Computed values

crystal, space group, case, theory, remark, result, experiment
SrCaF2, R-3m, -, vdW-DF-cx, doubtful: it includes the strain energy of another functional's geometry, ΔHf -3.0 eV/atom, -
Al3BN2P2, P3m1, "(11-20) surface, 6.6 Å thick layer", r²SCAN, -, E_surf 0.7 J m⁻², -
AlAs2Ga3In2Sb4, C222, -, HSE12s, -, calculated VBM–CBM gap 0.0 eV, -
Co3FeY2, P63/mmc, -, HSE06, -, net spin moment 0.9 Bohr magnetons per atom, -
AsNb3P3Ta, C2, -, PET-OMat-S (machine-learned potential), -, ΔHf -0.9 eV/atom, -
HfTe4, P4/mcc, "(110) surface, 13.8 Å thick layer", PBEsol, -, density of states within about 0.2 eV of the Fermi energy 0.278 states/eV per atom, -
AsHf, R3m, "neutral C_i defect, 28 atoms per supercell", optB86b-vdW, -, density of states within about 0.4 eV of the Fermi energy 0.309 states/eV per atom, -
Ca2IrPd3Sn4, P-4m2, "In_Sn defect (site 1 of 3), substituted fraction x = 1/16", r²SCAN, -, substitutional energy -0.1 eV, -
AlSi2Y, P-3m1, "(10-11) surface, 13.5 Å thick layer", HSE06, -, calculated VBM–CBM gap 0.0 eV, -
AlMn4Rh8Si3, Pm-3m, -, SevenNet-0 (machine-learned potential), -, ΔHf -0.6 eV/atom, -
AgCu10Pt, I4/mmm, -, r²SCAN+SOC, -, density of states within about 0.4 eV of the Fermi energy 0.274 states/eV per atom; AgCu5–PtCu5 mixing energy (P4/mmm endmembers as reference) 0.558 meV/atom, -
Ag2MoPd9, P4/mmm, "neutral V_Pd defect (site 1 of 4), 24 atoms per supercell", HSE06, -, density of states within about 0.4 eV of the Fermi energy 0.565 states/eV per atom, -
AgAu6Sn, P-6m2, "neutral H_i defect, 24-atom cell, chemical potentials of the pure elements", r²SCAN+SOC, doubtful: it includes the strain energy of another functional's geometry, E_form 0.9 eV, -
LaPd2Au, Pmma, "(001) surface, 20.5 Å film", PBEsol, -, calculated VBM–CBM gap 0.0 eV, -
Br2Cl2MgRb2, I4/mmm, "(100) surface, 12.5 Å thick layer", TASK, -, ionisation energy 6.0 eV, -
Gd3CuSnS7, P63, "neutral Gd vacancy, 24-atom cell", r²SCAN, -, cell spin magnetic moment 34.08 μ_B; highest spin moment of any atom 6.769 μ_B, -
Ba2CaS3, Immm, "(100) surface, 8.6 Å thick layer", r²SCAN, -, ionisation energy 4.1 eV, -
AgCa4Pd, P4/mcc, "(110) surface, 10.4 Å thick layer", PBEsol, -, density of states within about 0.2 eV of the Fermi energy 0.627 states/eV per atom, -
calcium titanate-type Al2MgO4, -, "Bi_Mg defect, substituted fraction x = 1/10", WC, doubtful: it includes the strain energy of another functional's geometry, substitutional energy 9.2 eV, -
BaMgO8S2, R-3, -, SevenNet-0+D3(BJ) (machine-learned potential), -, bulk modulus B 56 GPa, -
FLaS, Pnma, "Br_F defect, substituted fraction x = 1/8", DSH, -, calculated largest gap near EF 4.452 eV; calculated HOMO-LUMO gap 4.452 eV, undoped FLaS (P4/nmm): band gap = 2.8 eV (optical absorption edge)
Cu2Nb, P63/mmc, "(10-10) surface, 12.5 Å thick layer", r²SCAN, -, work function 4.2 eV, -
Bi2CaF8, -, "thin (100)-oriented layer, slab thickness of about 8 Å, surface indexed in the ordered cell", r²SCAN, -, ionisation energy 8.6 eV, -
Al3Dy, -, "thin (111)-oriented layer, thickness ≈ 7 Å, La substituted for the outermost Dy", HSE06, -, calculated VBM–CBM gap 0.0 eV, -
Ca2La3Sn3, P63/mcm, "neutral V_La defect, 32-atom cell, chemical potentials of the pure elements", MACE-MPA-0 (machine-learned potential), -, E_form 2.2 eV, -
AgInSe3Zn, Cm, "Tl_In defect, substituted fraction x = 1/6", mBEEF, doubtful: it includes the strain energy of another functional's geometry, substitutional energy 1.0 eV, -
AgInNi2, P-3m1, -, PET-OMat-S (machine-learned potential), -, min. optical phonon freq. at Γ (imag. as negative) -32.77 cm^-1, -
Br4RaSr, R-3m, "neutral Sr_i defect, 24 atoms per supercell", MS0, -, cell spin magnetic moment 2.001 μ_B; highest spin moment of any atom 0.273 μ_B, -
Al2Ba3GeSi, -, "thin (100)-oriented layer, thickness ≈ 11 Å, indices referred to the ordered cell, Zn substituted for the outermost Al", r²SCAN, -, density of states within about 0.2 eV of the Fermi energy 0.675 states/eV per atom, -
Bi4SSe4Te, Cm, -, r²SCAN+D3(BJ), -, atomic volume 30 A^3/atom, -
Zr4Ti4Cu3Ag, I4mm, -, EAM (force field), doubtful: it relaxed to a cell whose proportions differ from the given one's by over 8%, ΘD (elastic) 274.5 K, -
Pt7Ag2, P-31m, "(0001) surface, 13.8 Å film", HSE06, doubtful: it includes the strain energy of another functional's geometry, E_surf 1.3 J m⁻², -